Calculated properties

formula, symmetry, functional, V/N [Å^3/atom], experiment
Cd4SnTe5, Imm2, PET-OMat-S (machine-learned potential), 38, -
ZrTe, P-6m2, DFT (r2SCAN), 24, volume = 23.68 Å³/atom (diffraction)